DFT results

According to WC, Sc2O3 (scandia) (No. 160) (-2.4% strain applied along the [11-20] axis) has a calculated minimum direct band gap of 3.547 eV. As measured, unstrained Sc2O3 (Ia-3) has a band gap of 6.0 eV (approximate).

At the GGA-PBEsol level, chalcopyrite lithium aluminum telluride shows a calculated minimum direct band gap of 2.249 eV.

According to SCAN, h-boron nitride (No. 194) has a calculated minimum direct band gap of 4.032 eV. Measurements on BN (hexagonal (h-BN), P63/mmc) find a smallest direct gap of 6.45 eV (film, doped, 300 K, photocurrent excitation spectroscopy).

At the GW (G₀W₀@LDA) level, HfSiO4 (F-43m) (+1% biaxial strain in the (001) plane) shows a calculated minimum direct band gap of 7.264 eV.

At the HSE06+D3(BJ)+SOC level, MoSi2-type OsAl2 (under biaxial strain of -0.8% in the (001) plane) shows a calculated minimum direct band gap of 2.006 eV.

At the HSE level, InAlN2 (No. 156) shows a calculated minimum direct band gap of 2.091 eV. Measurements on Al0.5In0.5N (alloy, wurtzite, P63mc) find an optical gap of 2.56 eV (film, sputtered on sapphire, degenerate n-type 10^20-10^21 cm-3, Burstein-Moss shifted).

At the HSE06@PBE level, wurtzite zinc telluride (No. 186) (under biaxial strain of +1% in the (0001) plane) shows a calculated minimum direct band gap of 1.880 eV. In experiments on ZnTe (P63mc), the band gap is 2.3 eV (nanostructure, micro-photoluminescence of single nanowires at room temperature).

At the r2SCAN+D3(BJ) level, AgCuCl2 (P-4m2) shows a calculated minimum direct band gap of 1.201 eV.